Calculated properties

Crystal, Space group, Case, observed, Functional, Result
Cu3PSe3S, Cm, -, -, HSEsol, computed band gap 1.4 eV
tetragonal double perovskite Sr2GaSbO6, -, -, "band gap = 3.52 eV (powder, 295 K, diffuse reflectance)", HSE06, computed least direct gap 3.24 eV; computed band gap with spin-orbit coupling 3.23 eV
orthorhombic Zr2VCo2IrGeBi2(100) surface, "Imm2, No. 44", spin polarisation off, -, r²SCAN, surface energy 1.3 J/m2
TaW17TcS35, Cm, -, -, r2SCAN+rVV10, bulk modulus 63 GPa